Computed values

C₂H₂N₂S₂ (Pbca, no. 61), at 3 gigapascals / HSE06+D3(BJ) (remark: doubtful: the cells may differ in a second way, such as a distortion that only some of them made, so their differences needn't come from the stated change) / calculated electronic band gap: 3.72 eV
trimagnesium dinitride (P-3m1, no. 164) / HSE12s / calculated electronic band gap: 2.98 eV; vs experiment: Mg3N2 (Ia-3): band gap 2.8 eV
D019 Ni₃Sn / optPBE-vdW / calculated electronic band gap: 0.00 eV; vs experiment: band gap 0 eV (metallic, no gap)
chromium mononitride (I4/mmm, no. 139) / DFT-HSE06 (remark: doubtful) / calculated electronic band gap: 1.05 eV
UCo₄Sn (F-43m, no. 216), +0.5% axial strain in the [111] direction / WC / calculated electronic band gap: 0.00 eV
Mo4Ru6CoNi (Cm), -0.75% uniaxial strain along [001] / DFT-PBEsol / calculated electronic band gap: 0.00 eV
Al2NP (R3m), at 6 GPa / LC-ωPBE (remark: doubtful) / calculated electronic band gap: 5.14 eV
Au₆Sn₅ (C2/c, no. 15), in the unit cell of Cu₆Sn₅ / DFT-HSE06 / calculated electronic band gap: 0.00 eV
Tl₄SnSe₈ (R3m, no. 160), in the unit cell of In₄SnSe₈ / DFT-PBEsol / calculated electronic band gap: 0.00 eV
tetragonal TiRh, -3% axial strain in the [001] direction / TM / calculated electronic band gap: 0.00 eV; vs experiment: unstrained TiRh (phase not stated): band gap 0 eV (a metal, no gap)
PbHg5Se6 (C2/m) / DFT-HSE06 / calculated electronic band gap: 0.00 eV
VWGe₄ (C2/m, no. 12) / DFT-r2SCAN / calculated electronic band gap: 0.00 eV